Simulation summary

1. Ir1 Mg1 (space group #221): r2SCAN E_f -0.29 eV per atom
2. Pb5Sb2Te5 (space group P3m1): r2SCAN+rVV10 density 7.87 g cm⁻³, E_compound − E_competing phases 40 meV/atom, cohesive energy of the solid 3.17 eV per atom
3. Ag1 Rb1 Te1 (space group #62): r2SCAN+rVV10 volume 35.2 Å3/atom
4. tetragonal strontium molybdate: r2SCAN maximum zone-center phonon frequency without the nonanalytic correction 902 1/cm, position of the strongest Raman peak between 120 and 400 cm⁻¹ 326 1/cm, Raman scattering efficiency of the strongest peak in the 120–400 cm⁻¹ range 148.5 10⁻⁹ per cm and steradian, Raman efficiency summed over all non-longitudinal modes between 120 and 400 cm⁻¹ 379.3 10⁻⁹ per cm and steradian, integrated intensity of the strongest Raman peak between 120 and 400 cm⁻¹ relative to the whole spectrum 17 %; vs measured: highest zone-centre phonon = 888 cm⁻¹ (spontaneous Raman)
5. Cr1 K1 Se2 (space group #166): r2SCAN (remark: the magnetic order is undecided) magnetic moment per atom 0.75 μB/atom; vs measured: saturation moment per atom = 0.6825 μB (in a saturating field, 2 K, vibrating-sample magnetometry)
6. Ga2 Mo1 O6 (space group #136), temperature: 300: Boltzmann equation in PET-MAD, on a structure that the potential relaxed and DFT didn't coherence (tunnelling) conductivity normalised to total κL at 300 K (BTE, MLIP force constants) 18 %, fraction of the scattering of heat-carrying phonons arising from four-phonon (4ph) processes at 300 K in a Boltzmann transport calculation with a machine learning interatomic potential (MLIP) 8 %, phonon mean-free-path at a normalised accumulated thermal conductivity of 0.5 at 300 K (Peierls–Boltzmann equation, ML interatomic potential) 6.2 nm
7. As1 Ba1 Ir1 (space group #194): r2SCAN+rVV10 E_f -0.75 eV per atom
8. Cu1 K1 P3 (space group #65): r2SCAN volume 26.5 Å3/atom
9. Mg4Hg3Pb (space group Im-3m): isotropic Eliashberg theory in PBEsol isotropic Eliashberg Tc 1.3 K
10. Nb2Zn (space group I4/mmm), no spin: r2SCAN E_f 0.02 eV per atom
11. KBi2O2Cl3 (space group Cmcm): r2SCAN, of the electrons alone, at long wavelengths optical refractive index 2.036, Δn 0.335
12. As1 K2 Pd1 (space group #63): r2SCAN+rVV10 maximum on-site magnetic moment 0.16 Bohr magnetons, volume magnetization μ0M 0.06 T, magnitude of the spin polarisation P at the Fermi energy 47 %, magnetic energy difference ΔE = E_other − EFM (lowest-energy other order) 16 meV per magnetic atom
13. Sr4Al6O12Te (space group I-43m): r2SCAN with independent particles and HSE06's gap, at long wavelengths independent-particle birefringence Δn in the long-wavelength limit 0.000, long-wavelength refractive index (IPA) 1.72
14. Ni1 Pt1 Sr6 Y2 (space group #38): r2SCAN density 3.92 g cm⁻³, cohesive energy of the solid 3.22 eV per atom
15. LiSr4N2F3 (space group C2/m): r2SCAN zero-field quadrupolar resonance frequency ν_NQR for Li-7 0.366 MHz, ⁷Li QCC 0.732 MHz
16. Gd2 S5 Sn1 (space group #55): r2SCAN+rVV10 maximum on-site magnetic moment 6.98 Bohr magnetons, volume magnetization μ0M 0.00 T, magnetic energy difference ΔE = E_other − EFM (lowest-energy other order) -5 meV per magnetic atom
17. As1 Bi2 O8 Ta1 (space group #82): r2SCAN density 8.49 g cm⁻³, E_compound − E_competing phases 29 meV/atom, cohesive energy of the solid 5.08 eV per atom
18. Al1 C2 N1 Sc2 W2 (space group #166): r2SCAN, from the Fermi surface mean plasma frequency 1.27 eV
19. Bi4 Pb1 Te7 (space group #164): r2SCAN mh* along the heaviest direction 0.88 m_0, energy separation between the highest and second-highest valence bands at the VBM k-point 0.25 eV, minimum energy separation to the next conduction band for states near the CBM 0.14 eV, minimum splitting between the top two valence bands near the VBM 0.08 eV, conduction-band complexity factor from r2SCAN 0.90
20. PaFeC2 (space group Amm2): r2SCAN magnetic moment per atom 0.00 μB/atom
21. MgCl2 (magnesium dichloride) (space group #58): r2SCAN+rVV10 maximum zone-center phonon frequency without the nonanalytic correction 322 1/cm, position of the strongest Raman peak 68 1/cm, Raman scattering efficiency of the strongest peak above 50 cm⁻¹ 14.2 10⁻⁹ per cm and steradian, Raman efficiency summed over all non-longitudinal modes above 50 cm⁻¹ 24.3 10⁻⁹ per cm and steradian, integrated intensity of the strongest Raman peak relative to the total above 50 cm⁻¹ (LO modes excluded) 59 %
22. Cl2 Ge1 Y2 (space group #164): r2SCAN+rVV10 density 4.07 g cm⁻³, E_compound − E_competing phases -41 meV/atom, cohesive energy of the solid 5.04 eV per atom
23. F3 Li1 Ra1 (space group #221), temperature: 300: r2SCAN highest principal lattice thermal conductivity (LTC) at 300 K from an r2SCAN phonon BTE calculation 2.64 W m-1 K-1, r2SCAN BTE phonon thermal conductivity κph in the direction of poorest heat conduction at 300 K 2.64 W m-1 K-1, κph anisotropy ratio (max/min, 300 K, r2SCAN-BTE) 1.00, average LTC at 300 K excluding isotope scattering, from r2SCAN Boltzmann transport calculations 2.65 W m-1 K-1, mean ratio of phonon line width to phonon frequency at 300 K (DFT-BTE, r2SCAN) 6.4 %, off-diagonal share of the lattice thermal conductivity at 300 K from r2SCAN Boltzmann transport 12 %
24. Ca2 Cd1 Pt2 (space group #71): r2SCAN density 8.69 g cm⁻³, E_compound − E_competing phases -25 meV/atom, cohesive energy of the solid 4.21 eV per atom, total density of states (TDOS) at EF 0.41 per eV per atom